First-principles data

| Formula | Space group | System | experiment | Method | Remark | Result |
|---|---|---|---|---|---|---|
| monoclinic MnBiS2Cl | C2/m, No. 12 | - | - | PBE+U | - | highest spin magnetic moment among all atomic sites 4.550 μB |
| zinc-blende SiGe | - | -0.75% biaxial strain in the (001) plane | Si0.5Ge0.5 (alloy, amorphous): optical gap 1.45 eV (film, hydrogenated a-Si,Ge:H, about 50 at.% Ge, glow discharge, Tauc plot) | PBE | - | calculated VBM–CBM gap 0.5 eV |
| Cs2Pb2Br3I3 | Cmmm | - | Cs2Pb2Br3I3 (alloy, Pnma): band gap 2.17 eV (film, 295 K, optical absorption) | PBEsol | - | calculated VBM–CBM gap 1.3 eV |
| TaNbBi2 | Imm2 | - | - | PBEsol | doubtful | arithmetic mean of the Voigt and Reuss shear moduli 45.22 GPa; VRH-averaged elastic modulus E 121.0 GPa; isotropic Poisson ratio (VRH) 0.339; polycrystalline longitudinal elastic wave velocity v_l 3.797 km s⁻¹; S-wave velocity of the polycrystalline material 1.876 km s⁻¹; Debye temperature from elastic wave velocities 222.6 K |
| AuAg2Cd | Fm-3m | - | - | PET-OMAD-S (machine-learned potential) | - | cell volume per atom 17 Å^3/atom |
| cubic Ba2ZrTiO6 | Fm-3m, No. 225 | - | - | PBE | - | calculated smallest direct gap 2.270 eV |
| TaSi4Ge5 | I-4m2 | - | - | GFN1-xTB (tight binding) | - | incompressibility 78 GPa |
| rhombohedral ZnGeN2 (zinc germanium dinitride) | R3m, No. 160 | - | - | PBE | doubtful: it includes the strain energy of another functional's geometry | formation energy per atom 0.0 eV per atom |
| rhombohedral GaAlO3 | R32, No. 155 | +1% biaxial strain in the (0001) plane | GaAlO3 (alloy, R-3c): band gap 6.45 eV (film, XPS energy-loss onset) | PBEsol | - | calculated VBM–CBM gap 3.8 eV |
| orthorhombic ThZnSe3 | Cmcm, No. 63 | on the lattice of ThMnSe3 | - | HSE06 | - | calculated smallest direct gap 1.716 eV |
| NaLa4MnO8 | Cmmm | - | - | PBE+U | - | a 5.598 Å; unit-cell edge length b 12.75 Å; unit cell dimension c 5.613 Å |
| trigonal CdZnSSe | P3m1, No. 156 | - | Cd0.5Zn0.5S0.5Se0.5 (wurtzite, P63mc): band gap 2.45 eV (film, 300 K, optical transmission) | revTPSS | - | calculated smallest direct gap 0.939 eV |
| rhombohedral Li2BiSbO6 | R3, No. 146 | +1.6% biaxial strain in the (0001) plane | - | PBEsol | - | strain energy 4.675 meV atom⁻¹; mean in-plane normal stress in the tension-positive convention 4.218 GPa |
| orthorhombic Ta3WMo2 | Amm2, No. 38 | -2.25% uniaxial strain along [010] | - | PET-OMat-S (machine-learned potential) | - | cell volume per atom 17 Å^3/atom |
| α-Ga4GeO8 | - | - | volume 10.84 Å³/atom (diffraction) | GFN1-xTB (tight binding) | - | cell volume per atom 12 Å^3/atom |
| α-titanium aluminium carbide 312 | - | - | - | PBEsol | - | cell volume per atom 12 Å^3/atom |
| rhombohedral ZrHfCN | R3m, No. 160 | - | - | WC | doubtful: it includes the strain energy of another functional's geometry | formation energy per atom -1.5 eV per atom |
| tetragonal Rb2CaH4 | I4/mmm, No. 139 | - | volume 21.43 Å³/atom (diffraction) | WC | - | cell volume per atom 21 Å^3/atom |
| orthorhombic In2GaN3 | Cmc21, No. 36 | on the lattice of In2AlN3 | - | PBE | - | calculated smallest direct gap 0.352 eV |
| L12 Fe3Ni | Pm-3m | - | - | SCAN | - | magnetic moment 2.2 Bohr magnetons per atom |
| cubic MgCdIn4O8 | F-43m, No. 216 | -2% uniaxial strain along [110] | - | PBEsol | - | average electron effective mass 0.20 m₀ |
| rhombohedral LiGaSe2 (lithium selenogallate) | R3m, No. 160 | +3.6% shear strain between [1-100] and [0001] | - | PBE | - | average nearest-neighbor distance 2.410 Å; min. Ga–1NN distance 2.317 Å; longest Ga bond length in the first coordination shell 2.589 Å |
| orthorhombic WMoRu2Co4 | Amm2, No. 38 | +3% biaxial strain in the (001) plane | - | PBEsol | - | longest Co bond length in the first coordination shell 2.699 Å; out-of-plane strain ε_⊥ for the (001) orientation -1.997 % |
| tetragonal Al3PAs2 | I-4m2, No. 119 | - | - | GFN1-xTB (tight binding) | - | arithmetic mean of the Voigt and Reuss shear moduli 31.25 GPa; VRH-averaged elastic modulus E 81.32 GPa; C11 118.0 GPa; C12 32.12 GPa; C13 54.63 GPa; C33 95.26 GPa |